Computed values

compound & space group & case & method & remark & mean atomic volume [Å³/atom] & measured \\
\hline
W$_3$Te$_4$ & P6$_3$/m, hexagonal & - & PET-MAD-S 1.6 (machine-learned potential) & - & 24.5 & - \\
BeCu$_2$SiS$_4$ & I$\bar{4}$2m, tetragonal & - & BEEF-vdW & - & 17.2 & - \\
cubic diamond (carbon) & - & - & LDA & - & 5.5 & volume = 5.67 Å³/atom (diffraction) \\
In$_3$P$_2$Sb & Imm2, orthorhombic & - & optB88-vdW & - & 29.9 & - \\
Co2NbSi3 & P-4m2 & - & r2SCAN & - & 13.9 & - \\
LaYGaSn & Amm2, orthorhombic & - & TM & - & 27.2 & - \\
InAl$_2$PAs$_2$ & Imm2, orthorhombic & at 0.5 GPa & LDA & - & 22.9 & - \\
cubic perovskite magnesium metastannate & - & - & r2SCAN & - & 12.7 & - \\
TeSe$_2$ & C2, monoclinic & - & PET-OMat-S+D3(BJ) (machine-learned potential) & - & 26.9 & - \\
As$_2$OSe$_2$ & P2$_1$, monoclinic & - & HSE06+D3(BJ) & - & 20.6 & - \\
chalcopyrite zinc germanium diphosphide & - & - & PBEsol & - & 19.7 & volume = 20.05 Å³/atom (diffraction) \\
Mo$_5$W & Cmmm, orthorhombic & - & HSE06 & - & 15.5 & - \\
lithium gallium disulfide & I$\bar{4}$2d, tetragonal & - & rSCAN & - & 20.1 & LiGaS2 (Pna21): volume = 20.01 Å³/atom (diffraction) \\
ScRuGa & Cmcm & - & HSE06 & - & 16.7 & - \\
Sc2AlC & P63/mmc & - & r²SCAN+rVV10 & - & 17.6 & - \\
Cd3HgSe4 & R3m & - & Stillinger-Weber (force field) & - & 27.8 & - \\
HfZrLiZn & P4mm & - & PET-OMat-S (machine-learned potential) & - & 18.3 & - \\
NiAu$_3$ & P4/mmm, tetragonal & - & AM05 & - & 15.5 & - \\
orthorhombic potassium metaniobate & - & (001) plane strained biaxially by -1.2% & PBEsol & - & 12.6 & unstrained KNbO3 (Amm2): volume = 12.94 Å³/atom (diffraction) \\
indium sesquioxide & C2/m, monoclinic & - & PET-OMat-S (machine-learned potential) & - & 13.8 & In2O3 (R-3c): volume = 12.61 Å³/atom (diffraction) \\
MoSi2-type Ti$_2$Pd & - & - & r²SCAN+SOC & - & 15.9 & volume = 16.00 Å³/atom (diffraction) \\
Rb$_2$InScS$_4$ & P$\bar{3}$m1, trigonal & - & r2SCAN & - & 24.8 & - \\
elemental sulfur & Cmme, orthorhombic & at 0.5 GPa & PET-OMat-S+D3(BJ) (machine-learned potential) & doubtful: it relaxed to a cell whose proportions differ from the given one's by over 8% & 22.0 & S (Fddd) at ambient pressure: volume = 26.15 Å³/atom (293 K, diffraction) \\
TaTiAu$_8$ & Cmmm, orthorhombic & - & PBEsol & - & 16.9 & - \\